Calculated properties

CdInPS (space group R3m, No. 160)
functional: DFT (PBEsol)
average volume per atom: 25.1 A^3/atom

Zn3Se2Te (space group Imm2, No. 44)
functional: DFT (PBEsol)
average volume per atom: 24.2 A^3/atom

rock-salt NaF (space group Fm-3m), +1.5% biaxial strain in the (111) plane
functional: r2SCAN meta-GGA
average volume per atom: 12.2 A^3/atom
experiment: unstrained NaF (Fm-3m): volume 12.44 Å³/atom (303 K, diffraction)

Pt3Ag2Cu (space group P-3m1), -2% uniaxial strain along [11-20]
functional: PET-MAD-S 1.6 (machine-learned potential)
average volume per atom: 15.2 A^3/atom